Relaxed structures from a DFT study of V on In's site in InN (P63mc)

They can include metastable forms, forms that only their symmetry keeps from distorting, and reference structures, such as a clean host or a free molecule. Many lattices were held, and may come from another functional.

A supercell with the defect (35 In, 36 N and 1 V atoms, charge +2), relaxed in r2SCAN:
72
Lattice="10.6553 0 0 5.3277 9.2278 0 0 0 11.4581" pbc="T T T"
V 10.655 2.05 0.001
In 10.655 8.202 0.003
N 10.655 2.05 1.849
N 3.549 2.053 2.147
N 7.106 2.054 2.147
N 8.878 5.123 2.147
N 12.432 5.123 2.147
N 7.099 8.203 2.147
N 14.21 8.203 2.147
N 5.327 5.127 2.16
N 10.655 8.203 2.168
In 1.792 1.016 2.815
In 8.862 1.015 2.815
In 10.655 4.12 2.815
In 5.327 1.023 2.86
In 3.555 4.103 2.866
In 7.1 4.103 2.866
In 5.327 7.173 2.866
In 8.881 7.179 2.86
In 12.428 7.178 2.86
N 1.763 1.033 4.978
N 5.327 1.032 5.032
N 8.892 1.033 4.978
N 3.545 4.098 5.035
N 7.109 4.098 5.035
N 10.655 4.087 4.978
N 5.327 7.184 5.035
N 8.874 7.174 5.032
N 12.436 7.174 5.032
In 3.542 2.046 5.717
In 7.112 2.046 5.717
In 10.655 2.051 5.696
In 5.327 5.127 5.708
In 8.887 5.121 5.717
In 12.422 5.121 5.717
In 7.103 8.213 5.717
In 10.655 8.203 5.713
In 14.207 8.213 5.717
N 3.533 2.038 7.912
N 7.122 2.038 7.912
N 10.655 2.051 7.863
N 5.327 5.127 7.881
N 8.899 5.117 7.912
N 12.411 5.117 7.912
N 7.105 8.225 7.912
N 10.655 8.203 7.887
N 14.205 8.225 7.912
In 1.747 1.042 8.583
In 5.327 1.019 8.57
In 8.907 1.042 8.583
In 3.555 4.103 8.562
In 7.099 4.103 8.562
In 10.655 4.069 8.583
In 5.327 7.173 8.562
In 8.885 7.18 8.57
In 12.425 7.181 8.57
N 3.551 4.101 10.736
N 7.104 4.101 10.736
N 5.327 7.178 10.736
N 5.327 1.028 10.755
N 8.876 7.176 10.755
N 12.433 7.176 10.755
N 1.534 1.164 10.857
N 9.12 1.165 10.857
N 10.656 3.822 10.857
In 5.327 5.127 11.447
In 3.548 2.078 11.452
In 7.107 2.079 11.451
In 8.857 5.11 11.451
In 12.453 5.11 11.452
In 7.077 8.191 11.451
In 14.232 8.191 11.452

A supercell with the defect (95 In, 96 N and 1 V atoms, charge +2), relaxed in r2SCAN:
192
Lattice="14.2071 0 0 7.1036 12.3037 0 0 0 17.1871" pbc="T T T"
V 14.207 2.051 0.002
N 14.207 2.05 1.852
N 3.541 2.052 2.149
N 10.665 2.052 2.149
N 12.434 5.117 2.148
N 15.979 5.116 2.148
N 8.873 11.285 2.148
N 19.541 11.286 2.148
N 7.103 2.05 2.15
N 5.326 5.125 2.154
N 8.879 5.126 2.154
N 7.103 8.202 2.154
N 10.654 8.202 2.151
N 14.207 8.202 2.16
N 17.759 8.202 2.15
N 12.431 11.278 2.16
N 15.983 11.278 2.159
In 1.787 1.017 2.824
In 12.418 1.018 2.825
In 14.206 4.115 2.825
In 5.331 1.021 2.852
In 8.874 1.022 2.852
In 3.559 4.105 2.859
In 7.103 4.101 2.856
In 10.646 4.106 2.859
In 5.327 7.176 2.856
In 8.878 7.177 2.856
In 12.431 7.182 2.852
In 15.982 7.182 2.852
In 7.103 10.243 2.859
In 10.66 10.25 2.852
In 14.207 10.253 2.861
In 17.754 10.25 2.852
N 1.757 1.037 4.981
N 5.324 1.027 5.02
N 8.884 1.028 5.019
N 12.451 1.037 4.982
N 3.551 4.102 5.02
N 7.104 4.102 5.025
N 10.657 4.102 5.02
N 14.208 4.081 4.982
N 5.328 7.178 5.025
N 8.881 7.178 5.025
N 12.433 7.174 5.02
N 15.983 7.174 5.02
N 7.105 10.255 5.02
N 10.653 10.257 5.019
N 14.208 10.254 5.03
N 17.763 10.257 5.019
In 3.548 2.052 5.71
In 7.104 2.051 5.72
In 10.66 2.052 5.71
In 14.208 2.052 5.736
In 5.329 5.128 5.723
In 8.879 5.128 5.723
In 12.434 5.125 5.71
In 15.982 5.124 5.71
In 7.104 8.203 5.723
In 10.656 8.204 5.72
In 14.208 8.202 5.721
In 17.759 8.204 5.72
In 8.878 11.282 5.71
In 12.431 11.28 5.721
In 15.985 11.28 5.721
In 19.538 11.282 5.71
N 3.546 2.048 7.881
N 7.103 2.047 7.892
N 10.659 2.049 7.882
N 14.206 2.05 7.898
N 5.323 5.123 7.895
N 8.882 5.124 7.896
N 12.433 5.123 7.882
N 15.979 5.122 7.882
N 7.103 8.206 7.895
N 10.657 8.203 7.892
N 14.206 8.199 7.894
N 17.756 8.203 7.892
N 8.877 11.282 7.881
N 12.428 11.279 7.893
N 15.985 11.279 7.894
N 19.535 11.282 7.881
In 1.779 1.022 8.586
In 5.324 1.026 8.583
In 8.881 1.026 8.583
In 12.426 1.022 8.586
In 3.546 4.098 8.584
In 7.102 4.099 8.581
In 10.659 4.098 8.585
In 14.206 4.106 8.586
In 5.325 7.177 8.581
In 8.88 7.177 8.581
In 12.43 7.174 8.583
In 15.982 7.173 8.583
In 7.103 10.257 8.584
In 10.652 10.254 8.583
In 14.206 10.252 8.579
In 17.761 10.254 8.583
N 1.78 1.024 10.761
N 5.324 1.029 10.762
N 8.885 1.03 10.763
N 12.429 1.024 10.761
N 3.546 4.098 10.767
N 7.104 4.1 10.756
N 10.663 4.098 10.768
N 14.208 4.105 10.761
N 5.327 7.179 10.756
N 8.882 7.179 10.756
N 12.432 7.172 10.763
N 15.984 7.172 10.763
N 7.105 10.261 10.767
N 10.651 10.256 10.763
N 14.208 10.254 10.755
N 17.765 10.256 10.763
In 7.104 2.051 11.444
In 14.208 2.051 11.417
In 5.329 5.128 11.435
In 8.879 5.128 11.435
In 7.104 8.202 11.435
In 10.657 8.203 11.444
In 14.208 8.204 11.441
In 17.759 8.203 11.444
In 12.433 11.279 11.441
In 15.983 11.279 11.441
In 3.55 2.048 11.456
In 10.659 2.049 11.456
In 12.436 5.126 11.456
In 15.98 5.126 11.456
In 8.881 11.282 11.456
In 19.535 11.282 11.456
N 7.103 2.046 13.625
N 14.206 2.049 13.596
N 5.327 5.125 13.613
N 8.879 5.125 13.613
N 7.103 8.201 13.613
N 10.657 8.203 13.626
N 14.206 8.201 13.619
N 17.755 8.203 13.625
N 12.43 11.277 13.619
N 15.983 11.277 13.619
N 3.532 2.041 13.653
N 10.673 2.042 13.654
N 12.447 5.113 13.654
N 15.966 5.113 13.653
N 8.876 11.298 13.654
N 19.537 11.297 13.653
In 1.747 1.041 14.306
In 5.327 1.019 14.305
In 8.879 1.019 14.305
In 12.459 1.04 14.307
In 3.56 4.105 14.299
In 7.103 4.101 14.3
In 10.646 4.106 14.3
In 14.207 4.067 14.307
In 5.327 7.176 14.3
In 8.878 7.176 14.301
In 12.435 7.179 14.306
In 15.978 7.179 14.305
In 7.103 10.242 14.3
In 10.659 10.254 14.306
In 14.207 10.252 14.302
In 17.754 10.255 14.305
N 5.294 1.029 16.486
N 8.915 1.029 16.486
N 3.549 4.099 16.473
N 7.104 4.098 16.476
N 10.661 4.1 16.473
N 12.447 7.146 16.486
N 15.969 7.146 16.486
N 5.326 7.179 16.476
N 8.883 7.179 16.476
N 7.105 10.259 16.473
N 10.636 10.282 16.486
N 14.209 10.254 16.48
N 17.78 10.282 16.486
N 1.529 1.174 16.584
N 12.677 1.169 16.585
N 14.211 3.813 16.583
In 3.539 2.078 17.182
In 7.104 2.051 17.169
In 10.67 2.077 17.182
In 5.335 5.131 17.172
In 8.874 5.131 17.172
In 12.416 5.104 17.182
In 16 5.103 17.182
In 7.105 8.196 17.172
In 10.656 8.203 17.169
In 14.208 8.205 17.18
In 17.76 8.203 17.169
In 8.852 11.277 17.182
In 12.433 11.278 17.18
In 15.983 11.279 17.18
In 19.565 11.278 17.181

A supercell with the defect (35 In, 36 N and 1 V atoms, charge +2), relaxed in HSE06 with r2SCAN's correction to the forces for the k-mesh:
72
Lattice="10.6243 0 0 5.3121 9.2009 0 0 0 11.4247" pbc="T T T"
V 10.628 2.048 0.003
In 10.628 8.182 0.005
N 10.621 2.041 1.836
N 3.537 2.045 2.143
N 7.082 2.045 2.142
N 8.848 5.105 2.142
N 12.394 5.105 2.143
N 7.075 8.175 2.143
N 14.166 8.175 2.143
N 5.309 5.108 2.156
N 10.621 8.175 2.164
In 1.788 1.007 2.806
In 8.829 1.007 2.805
In 10.621 4.11 2.805
In 5.309 1.016 2.854
In 3.542 4.088 2.861
In 7.075 4.088 2.861
In 5.308 7.148 2.861
In 8.853 7.155 2.854
In 12.389 7.154 2.854
N 1.762 1.032 4.962
N 5.316 1.03 5.019
N 8.869 1.032 4.962
N 3.539 4.089 5.023
N 7.092 4.089 5.022
N 10.628 4.078 4.961
N 5.316 7.165 5.023
N 8.852 7.156 5.019
N 12.403 7.156 5.019
In 3.537 2.044 5.701
In 7.095 2.044 5.701
In 10.628 2.048 5.675
In 5.316 5.115 5.696
In 8.865 5.11 5.701
In 12.391 5.11 5.701
In 7.086 8.191 5.701
In 10.628 8.182 5.7
In 14.17 8.192 5.701
N 10.621 2.042 7.836
N 3.519 2.03 7.891
N 7.098 2.029 7.891
N 5.309 5.109 7.862
N 8.87 5.099 7.891
N 12.372 5.099 7.891
N 7.081 8.198 7.891
N 10.621 8.176 7.868
N 14.161 8.198 7.891
In 5.308 1.013 8.548
In 3.541 4.088 8.539
In 7.076 4.088 8.539
In 5.308 7.15 8.539
In 8.855 7.156 8.548
In 12.386 7.156 8.548
In 1.737 1.037 8.553
In 8.879 1.037 8.553
In 10.62 4.052 8.553
N 5.316 1.029 10.727
N 3.545 4.092 10.707
N 7.087 4.092 10.707
N 5.316 7.16 10.708
N 8.853 7.157 10.728
N 12.402 7.157 10.727
N 1.528 1.167 10.828
N 9.104 1.168 10.828
N 10.628 3.807 10.828
In 3.543 2.079 11.422
In 7.089 2.079 11.422
In 5.316 5.115 11.415
In 8.832 5.097 11.422
In 12.424 5.097 11.422
In 7.058 8.169 11.422
In 14.197 8.169 11.422

A supercell with the defect (35 In, 36 N and 1 V atoms, charge +2), relaxed in PBEsol with r2SCAN's correction to the forces for the k-mesh:
72
Lattice="10.6145 0 0 5.3072 9.1924 0 0 0 11.4318" pbc="T T T"
V 10.618 2.047 0.002
In 10.619 8.175 0.005
N 10.61 2.039 1.846
N 3.532 2.042 2.143
N 7.076 2.042 2.143
N 8.841 5.1 2.142
N 12.38 5.099 2.143
N 7.069 8.169 2.142
N 14.153 8.168 2.143
N 5.303 5.103 2.156
N 10.611 8.167 2.163
In 1.779 1.01 2.812
In 8.827 1.009 2.813
In 10.61 4.098 2.812
In 5.303 1.015 2.856
In 3.537 4.084 2.862
In 7.07 4.084 2.862
In 5.303 7.143 2.861
In 8.844 7.148 2.856
In 12.377 7.147 2.856
N 1.76 1.032 4.967
N 5.311 1.03 5.021
N 8.862 1.032 4.968
N 3.536 4.085 5.024
N 7.086 4.085 5.023
N 10.618 4.073 4.968
N 8.844 7.149 5.021
N 12.393 7.15 5.021
N 5.311 7.16 5.023
In 3.532 2.041 5.707
In 7.089 2.042 5.707
In 10.618 2.046 5.689
In 5.311 5.111 5.697
In 8.858 5.105 5.707
In 12.378 5.105 5.707
In 7.079 8.185 5.707
In 10.618 8.175 5.702
In 14.157 8.185 5.707
N 10.611 2.039 7.849
N 3.517 2.027 7.893
N 7.09 2.027 7.893
N 5.304 5.103 7.862
N 8.861 5.093 7.894
N 12.36 5.094 7.893
N 7.074 8.189 7.893
N 10.611 8.167 7.868
N 14.147 8.189 7.893
In 3.538 4.084 8.544
In 7.069 4.084 8.545
In 5.303 7.142 8.545
In 1.739 1.033 8.57
In 5.303 1.011 8.553
In 8.868 1.033 8.57
In 10.611 4.051 8.569
In 8.847 7.149 8.553
In 12.374 7.15 8.553
N 5.312 1.027 10.73
N 3.541 4.088 10.71
N 7.081 4.088 10.711
N 5.312 7.154 10.711
N 8.848 7.152 10.729
N 12.39 7.151 10.73
N 1.534 1.163 10.832
N 9.087 1.163 10.833
N 10.62 3.812 10.832
In 3.538 2.073 11.427
In 7.085 2.073 11.427
In 5.311 5.111 11.424
In 8.83 5.095 11.427
In 12.408 5.094 11.427
In 7.056 8.166 11.427
In 14.181 8.166 11.427
